In experiments on HfSe2 (P-3m1), the electronic permittivity is 7.25 (in the basal plane, FTIR micro-reflectance).
Q: What does r²SCAN give for 1T-hafnium diselenide?
A: The r2SCAN-calculated ε_inf is 9.50.